crystal & space group & system & expt. & method & result \\
\hline
zinc-blende SiGe & - & Ga$_{Si}$, with 3.7% gallium & - & GGA-PBE & lattice constant a 5.618 Å; mean distance from the doped site to its 4 nearest neighbours 2.454 Å; change in volume per atom 0.290 % \\
silver zinc indium selenide (AgZn$_2$InSe$_4$) & Fmm2 & - & - & GGA-PBEsol & lattice constant a 8.228 Å; lattice constant b 8.231 Å; lattice constant c 11.66 Å; density 5.630 g/cm³; mean distance to the nearest neighbour 2.490 Å; mean distance from Ag to its 4 nearest neighbours 2.586 Å \\
gallium mononitride & - & Mg$_{Ga}$, sublattice concentration 1/18 & - & GGA-PBEsol & lattice constant a 3.188 Å; lattice constant c 5.197 Å; mean distance from the doped site to its 4 nearest neighbours 2.042 Å; change in volume per atom 0.620 % \\
barium platinum sulfide (BaPt$_2$S$_3$) & P4$_1$2$_1$2 & - & a = 6.765, c = 12.349 Å (diffraction) & GGA-PBE & lattice constant a 6.877 Å; lattice constant c 12.43 Å \\
theta-CuGa$_2$ & - & Pb$_{Ga}$, sublattice concentration 1/16 & - & GGA-PBEsol & lattice constant a 2.849 Å; lattice constant c 5.838 Å; mean distance from the doped site to its 9 nearest neighbours 2.848 Å; change in volume per atom 3.671 % \\
indium gallium arsenide (In$_2$Ga$_3$As$_5$) & R3m & - & - & GGA-PBEsol & lattice constant a 4.125 Å; lattice constant c 50.67 Å \\
lithium gallium diselenide & R3m & - & - & GGA-PBE & lattice constant a 4.055 Å; lattice constant c 20.38 Å \\
tantalum niobium phosphide (TaNbP$_2$) & Imm2 & Zr$_{Ta}$, sublattice concentration 1/9 & - & GGA-PBEsol & lattice constant a 3.309 Å; lattice constant b 3.331 Å; lattice constant c 11.34 Å; mean distance from the doped site to its 6 nearest neighbours 2.568 Å; change in volume per atom 0.908 % \\
titanium vanadium oxide (TiVO$_3$) & R$\bar{3}$ & Mn$_{V}$, sublattice concentration 1/8 & - & GGA-PBE & lattice constant a 5.067 Å; lattice constant c 14.10 Å; mean distance from the doped site to its 6 nearest neighbours 2.141 Å; change in volume per atom 0.566 % \\
zinc metasilicate & Imm2 & Al$_{Zn}$, with 16.7% aluminum & - & GGA-PBE & lattice constant a 2.777 Å; lattice constant b 11.25 Å; lattice constant c 6.010 Å; mean distance from the doped site to its 4 nearest neighbours 1.789 Å; change in volume per atom 3.143 % \\
SnSiO$_4$ & C222$_1$ & Ta$_{Sn}$, sublattice concentration 1/4 & - & GGA-PBEsol & lattice constant a 7.544 Å; lattice constant b 7.455 Å; lattice constant c 7.488 Å; mean distance from the doped site to its 4 nearest neighbours 1.849 Å; change in volume per atom 7.974 % \\
lutetium tantalum niobium oxide (Lu$_2$TaNbO$_8$) & P2 & F$_{O}$ (site 2 of 4), sublattice concentration 1/16 & - & GGA-PBE & lattice constant a 5.107 Å; lattice constant b 5.651 Å; lattice constant c 5.282 Å; mean distance from the doped site to its nearest neighbour 2.167 Å; change in volume per atom 3.326 % \\
Sr$_2$H$_3$NO$_6$ & P$\bar{6}$2m & - & a = 6.604, c = 3.558 Å (single crystal, single-crystal X-ray diffraction) & GGA-PBEsol & lattice constant a 6.573 Å; lattice constant c 3.529 Å; density 3.625 g/cm³; mean distance to the nearest neighbour 1.345 Å; mean distance from Sr to its 15 nearest neighbours 2.754 Å \\
3R-copper aluminum dioxide & - & Au$_{Al}$, sublattice concentration 1/7 & - & r²SCAN & lattice constant a 2.913 Å; lattice constant c 17.03 Å; mean distance from the doped site to its 6 nearest neighbours 2.173 Å; change in volume per atom 5.371 % \\
rock-salt sodium iodide & - & Te$_{I}$, sublattice concentration 1/16 & - & GGA-PBEsol & lattice constant a 6.393 Å; mean distance from the doped site to its 6 nearest neighbours 3.197 Å; change in volume per atom 0.072 % \\
hafnium zirconium nitride (Hf$_3$Zr$_2$N$_5$) & R$\bar{3}$m & Sc$_{Zr}$, with 25% scandium & - & GGA-PBEsol & lattice constant a 3.190 Å; lattice constant c 39.14 Å; mean distance from the doped site to its 6 nearest neighbours 2.258 Å; change in volume per atom -0.594 % \\
indium monoantimonide & - & - & a = 6.479 Å (298 K) & GGA-PBEsol & lattice constant a 6.520 Å \\
elemental ruthenium & Fm$\bar{3}$m & - & - & GGA-PBEsol & lattice constant a 3.766 Å; mean distance to the nearest neighbour 2.663 Å; mean distance from Ru to its 12 nearest neighbours 2.663 Å \\
ZrO2 & Pca21 & Nb substituting for Zr, 12.5% Nb & - & GGA-PBEsol & lattice constant a 5.241 Å; lattice constant b 5.033 Å; lattice constant c 5.063 Å; mean distance from the doped site to its 7 nearest neighbours 2.108 Å; change in volume per atom -0.928 % \\
Au-Ag compound AuAg & R$\bar{3}$m & Cd$_{Au}$, with 6.25% cadmium & - & GGA-PBE & lattice constant a 2.938 Å; lattice constant c 14.41 Å; mean distance from the doped site to its 12 nearest neighbours 2.949 Å; change in volume per atom 0.555 % \\
Bi$_2$Sb$_2$S$_3$Te$_3$ & - & P$_{S}$ (next to 3 Sb) in a sheet, sublattice concentration 1/6 & - & GGA-PBEsol & lattice constant a 4.067 Å; lattice constant b 7.099 Å; height between the outermost atoms 7.251 Å; mean distance from the doped site to its 3 nearest neighbours 2.633 Å; change in area per atom -1.086 % \\
indium gallium nitride (InGa$_3$N$_4$) & P3m1 & Mn$_{Ga}$ (site 2 of 3), with 8.33% manganese & - & GGA-PBEsol & lattice constant a 3.269 Å; lattice constant c 10.69 Å; mean distance from the doped site to its 4 nearest neighbours 1.974 Å; change in volume per atom 0.150 % \\
SiGe$_2$N$_4$ & P2$_1$/m & - & - & GGA-PBEsol & lattice constant a 7.884 Å; lattice constant b 3.024 Å; lattice constant c 7.916 Å; density 4.642 g/cm³; mean distance to the nearest neighbour 1.778 Å; β of the conventional cell 119.6 ° \\
Pb-Sn compound PbSn & R$\bar{3}$m & Ag$_{Pb}$, sublattice concentration 1/16 & - & GGA-PBEsol & lattice constant a 3.400 Å; lattice constant c 16.62 Å; mean distance from the doped site to its 12 nearest neighbours 3.271 Å; change in volume per atom -1.196 % \\
Si$_2$CGe & P3m1 & - & - & GGA-PBE & lattice constant a 3.478 Å; lattice constant c 11.82 Å; density 3.776 g/cm³; mean distance to the nearest neighbour 2.067 Å; shortest distance between two atoms 1.901 Å \\
titanium molybdenum nitride (TiMo$_3$N$_4$) & P$\bar{3}$m1 & - & - & LDA & lattice constant a 2.820 Å; lattice constant c 11.13 Å \\
boron nitride & F$\bar{4}$3m & - & a = 3.615 Å (zincblende, 298 K), density = 3.5 g/cm³ (cubic, approximate) & r²SCAN & lattice constant a 3.610 Å; density 3.505 g/cm³; mean distance to the nearest neighbour 1.563 Å; shortest distance between two atoms 1.563 Å \\
Pd$_2$Ni$_2$SiGe$_3$ & Pm & As$_{Si}$, sublattice concentration 1/4 & - & r²SCAN & lattice constant a 5.477 Å; lattice constant b 3.522 Å; lattice constant c 6.036 Å; mean distance from the doped site to its 8 nearest neighbours 2.583 Å; change in volume per atom 0.928 % \\
GaAl3O6 & R3 & Si substituting for Al (site 2 of 3), 1 in 12 & - & GGA-PBEsol & lattice constant a 4.851 Å; lattice constant c 13.16 Å; mean distance from the doped site to its 6 nearest neighbours 1.828 Å; change in volume per atom 1.096 % \\
tungsten molybdenum silicide (W$_2$MoSi$_6$) & C222 & - & - & GGA-PBEsol & lattice constant a 4.579 Å; lattice constant b 7.941 Å; lattice constant c 6.598 Å; density 8.751 g/cm³; mean distance to the nearest neighbour 2.558 Å; shortest distance between two atoms 2.552 Å \\
magnesium cadmium zinc sulfide (MgCdZnS$_3$) & P3m1 & Br$_{S}$ (next to 3 Cd and 3 Zn), sublattice concentration 1/12 & - & GGA-PBEsol & lattice constant a 3.707 Å; lattice constant c 9.078 Å; mean distance from the doped site to its 6 nearest neighbours 2.769 Å; change in volume per atom 2.352 % \\
Ti$_2$CN & R$\bar{3}$m & Mo$_{Ti}$, sublattice concentration 1/14 & - & GGA-PBEsol & lattice constant a 3.003 Å; lattice constant c 14.77 Å; mean distance from the doped site to its 6 nearest neighbours 2.150 Å; change in volume per atom 0.253 % \\